First-principles data

| compound | space group | case | functional | remark | result | experimental value |
|---|---|---|---|---|---|---|
| Y₂CuAu | #225 | - | DFT-HSE06 | - | density of states within about 0.2 eV of the Fermi level 0.430 states/eV per atom; mean Fermi velocity 5.605 10⁵ m/s | - |
| Cu₂AgSn₂ | #164 | - | DFT (LDA) | doubtful | density of states within about 0.2 eV of the Fermi level 0.380 states/eV per atom | - |
| Ni₃Sn | #139 | - | rev-vdW-DF2 | - | density of states within about 0.2 eV of the Fermi level 0.623 states/eV per atom; mean Fermi velocity 4.109 10⁵ m/s | - |
| SnSi₄C | #44 | - | vdW-DF3-opt1 | - | density of states within about 0.2 eV of the Fermi level 0.247 states/eV per atom | - |
| B4N3As | P3m1 | +2.4% biaxial strain in the (0001) plane, other dimensions held | DFT-r2SCAN | - | density of states within about 0.2 eV of the Fermi level 0.109 states/eV per atom; energy relative to the unstrained cell 11.60 meV/atom; mean in-plane stress, positive in tension 10.47 GPa | - |
| NiGe | P4/nmm | -1.5% biaxial strain in the (110) plane | DFT-PBEsol | - | density of states within about 0.2 eV of the Fermi level 0.325 states/eV per atom; mean Fermi velocity 5.750 10⁵ m/s; energy relative to the unstrained cell 7.145 meV/atom; mean in-plane stress, positive in tension -6.069 GPa | - |
| Pt2Mo-type MoNi₂ | - | - | OFR2 | - | density of states within about 0.2 eV of the Fermi level 0.704 states/eV per atom; mean Fermi velocity 3.857 10⁵ m/s | - |
| LaCo2Ga2B | P4/mmm | +3.38% shear strain between [100] and [001] | DFT (LDA) | - | density of states within about 0.2 eV of the Fermi level 0.693 states/eV per atom; spin polarisation near the Fermi level 7.65 %; largest spin moment on one atom 0.602 μB | - |
| inverse Heusler Mn₂FeGa | #216 | - | DFT-PBEsol | doubtful | density of states within about 0.2 eV of the Fermi level 0.972 states/eV per atom; mean Fermi velocity 1.333 10⁵ m/s; spin polarisation near the Fermi level 88.63 %; largest spin moment on one atom 2.530 μB | - |
| BaAu₂Ga₂ | #139 | +2.25% [001] uniaxial strain, lateral dimensions fixed | vdW-DF-C09 | - | density of states within about 0.2 eV of the Fermi level 0.583 states/eV per atom | - |
| DyTi₂Co₂ | #139 | - | LDA+U | - | density of states within about 0.2 eV of the Fermi level 0.851 states/eV per atom; spin polarisation near the Fermi level -6.59 %; largest spin moment on one atom 5.001 μB | - |
| Ti3Ir2Pt | P4/mmm | - | DFT (LDA) | - | density of states within about 0.2 eV of the Fermi level 1.003 states/eV per atom | - |
| W | Pm-3n | +1% uniaxial strain along [110], other dimensions held | HSEsol+SOC | - | density of states within about 0.2 eV of the Fermi level 0.262 states/eV per atom; energy relative to the unstrained cell 2.601 meV/atom; uniaxial stress, positive in tension 5.125 GPa | - |
| La2AgIn3 | P3m1 | at 1.5 GPa | DFT (LDA) | - | density of states within about 0.2 eV of the Fermi level 0.286 states/eV per atom | - |
| MgPt₂In | #123 | in the MgNi₂In lattice | WC | - | density of states within about 0.2 eV of the Fermi level 0.385 states/eV per atom; mean Fermi velocity 7.743 10⁵ m/s | - |
| Heusler TiCo₂Sn | - | - | DFT-PBEsol | - | density of states within about 0.2 eV of the Fermi level 0.427 states/eV per atom; mean Fermi velocity 2.666 10⁵ m/s; spin polarisation near the Fermi level 27.91 %; largest spin moment on one atom 1.011 μB | ordered moment = 1.03 μB (for Co, Moment per Co) |